PdTeSe in #156, +2% isotropic strain within the (11-20) plane; PBE+D3(BJ); cell volume per atom: 21.9 Å³ per atom
CaLa₂TiO₆ in #14, ε_[010] = -0.75%, uniaxial; DFT (LDA); cell volume per atom: 13.0 Å³ per atom
CdMnAsCl in #160, +1% isotropic strain within the (10-10) plane; DFT-PBE (remark: not the ground state); cell volume per atom: 27.9 Å³ per atom
CsTlMnO₂ in #12; PBE+U; cell volume per atom: 24.2 Å³ per atom
RuCoPdSi6 in P3m1; DFT-PBEsol; cell volume per atom: 14.3 Å³ per atom
Pb₃Ge₅ in #156; DFT-PBE; cell volume per atom: 30.1 Å³ per atom
TiOsP in #189; vdW-DF2; cell volume per atom: 15.0 Å³ per atom
Cs₂InAuBr₆ in #225; CHGNet 0.3.0+D3(BJ) (machine-learned potential); cell volume per atom: 33.5 Å³ per atom
cubic perovskite lead metastannate in #221; DFT-PBE; cell volume per atom: 14.1 Å³ per atom; vs measured: PbSnO3 (Fd-3m): volume = 15.39 Å³/atom (diffraction)
NaAuSe in #129; DFT-PBE; cell volume per atom: 22.2 Å³ per atom
AgAsO₃ in #160; SevenNet-l3i5 (machine-learned potential); cell volume per atom: 15.9 Å³ per atom; vs measured: AgAsO3 (Pca21): volume = 13.57 Å³/atom (diffraction)
MnP-type palladium monogermanide in #62; RPBE; cell volume per atom: 17.0 Å³ per atom; vs measured: volume = 15.75 Å³/atom (diffraction)
Hg₂SSe in #156; PET-OMat-S (machine-learned potential); cell volume per atom: 28.9 Å³ per atom
copper in #139; MACE-MPA-0 (machine-learned potential); cell volume per atom: 12.1 Å³ per atom; vs measured: Cu (Fm-3m): volume = 11.58 Å³/atom (diffraction)
Ge₂Ga₂Te₅ in #164, at p = 3 GPa; rVV10; cell volume per atom: 26.6 Å³ per atom
ScInGa₂O₆ in #156, +0.5% isotropic strain within the (0001) plane; PET-OMat-S+D3(BJ) (machine-learned potential); cell volume per atom: 11.9 Å³ per atom